Within LDA, Ag3AuInSn (P3m1, trigonal) (lattice parameters set to Pd3AuInSn values) is found to have a density of states within about 0.2 eV of the Fermi level of 0.314 states/eV per atom.
Within HLE16, Te2Se (P63mc, hexagonal) is found to have a theoretical smallest direct gap of 0.833 eV.
MAX-phase Mo2GaC (biaxially strained by +2% in the (0001) plane) was studied in LDA, where its theoretical band gap equals 0.00 eV. In the lab, unstrained Mo2GaC (P63/mmc) shows a band gap of 0 eV (a metal, no gap).
Ca2PdZn3 (R-3m, rhombohedral) was studied in r2SCAN, where its energy of formation equals -0.44 eV/atom.
InAl3Sb4 (Pmm2, orthorhombic) (+1.6% axial strain along [100] at fixed cross-section) was studied in r2SCAN, where its static permittivity equals 12.9.
Within WC, Hg2Zn2Se3Te (P-4m2, tetragonal) is found to have a volume of 27.3 Å³/atom.
Sr2CuInO3Te (P4/nmm, tetragonal) was studied in r2SCAN, where its volume equals 18.0 Å³/atom.
LaIr2In2 (I4/mmm, tetragonal) was studied in PBEsol, where its bulk modulus equals 115 GPa.
Within PET-OMat-S (machine-learned potential), rocksalt calcium oxide (+1.6% axial strain along [110] at fixed cross-section) is found to have an energy relative to the unstrained cell of 2.239 meV/atom and a uniaxial stress, positive in tension of 3.132 GPa.
W5RuN6 (P-6m2, hexagonal) was studied in PBEsol, where its volume equals 10.1 Å³/atom.
SrNi2Si2 (I4/mmm, tetragonal) (biaxially strained by -3.6% in the (001) plane) was studied in HSE06 (remark: without LO-TO splitting), where its top optical phonon equals 364 cm-1.
Within HSE06, RbScGeCl6 (P312, trigonal) (biaxially strained by -1.5% in the (10-10) plane) is found to have a lowest optical phonon at the zone centre (negative if imaginary) of 16.23 cm⁻¹.
V3WRu2 (P4/mmm, tetragonal) was studied in PET-OMAD-S (machine-learned potential), where its shear modulus (Hill average) equals 95.02 GPa, its Young's modulus (Hill average) equals 252.7 GPa, its elastic constant C11 equals 365.4 GPa, its elastic constant C12 equals 197.7 GPa, its elastic constant C13 equals 178.1 GPa and its elastic constant C33 equals 386.6 GPa.
Within PBE0, Ga3Al2P3Sb2 (Imm2, orthorhombic) (biaxially strained by -2% in the (001) plane) is found to have a theoretical band gap of 1.44 eV.
Fr2NbSeCl5 (I4mm, tetragonal) (under uniaxial strain of -3% in the [001] direction) was studied in r2SCANh, where its theoretical smallest direct gap equals 2.667 eV.
Within rVV10, KSnBrI2 (P21/m, monoclinic) is found to have an energy of formation of -1.31 eV/atom.
CaNi2GaSi (I4mm, tetragonal) was studied in r2SCAN, where its phonon-limited resistivity at 300 K equals 15.2 μΩ cm.
SrNiSO6 (P312, trigonal) was studied in PBEsol, where its theoretical band gap equals 1.12 eV.
SrPdO3 (P63mc) was studied in HSE06, where its density equals 5.726 g/cm³, its mean distance to the nearest neighbour equals 2.088 Å, its lattice constant a equals 5.533 Å, its lattice constant c equals 5.295 Å and its mean distance from the Sr site to its 9 nearest neighbours equals 2.763 Å.
Within PBEsol, MgCd3SeTe3 (Cm, monoclinic) is found to have an energy of formation of -0.53 eV/atom.
Within r2SCAN, Sc2GeSe (C2/m, monoclinic) is found to have a density of states within about 0.4 eV of the Fermi level of 0.204 states/eV per atom.
Within mBEEF, RbMgZnBO3Br2 (R3, rhombohedral) is found to have a volume of 24.2 Å³/atom.
Within rVV10, ScZn3GaSe6 (R3m) is found to have an energy of formation of -0.83 eV/atom.
Within SevenNet-0 (machine-learned potential), Sr2ScTaO6 (P4/mmm, tetragonal) is found to have a volume of 13.6 Å³/atom.
Within LAK, CsKPdCl4 (Pmmm, orthorhombic) (remark: doubtful) is found to have a hole mass (harmonic mean over directions) of 3.227 m_e.
HfTe2 (P63mc) was studied in r2SCAN, where its density of states within about 0.2 eV of the Fermi level equals 0.188 states/eV per atom.
Within PBEsol, AlInGaBAs4 (Pm, monoclinic) (at 1.5 gigapascals) is found to have a theoretical band gap of 0.24 eV.
Within HSE06, Ti3Ag2Ga (P4/mmm) is found to have an energy of formation of -0.06 eV/atom.
Within HSE06, Ti6N (P-31m, trigonal) is found to have a volume of 15.2 Å³/atom.
Within PET-MAD-S 1.6 (machine-learned potential), CdIn2PbCl6 (R3, rhombohedral) (remark: without LO-TO splitting) is found to have a top optical phonon of 262 cm-1.
SnPbGe2Si8 (P1) was studied in HSE06, where its energy of formation equals 0.12 eV/atom.
Within HISS, RbCdIrBr5Cl (P1, triclinic) (remark: doubtful) is found to have a mean electron mass of 2.29 m_e.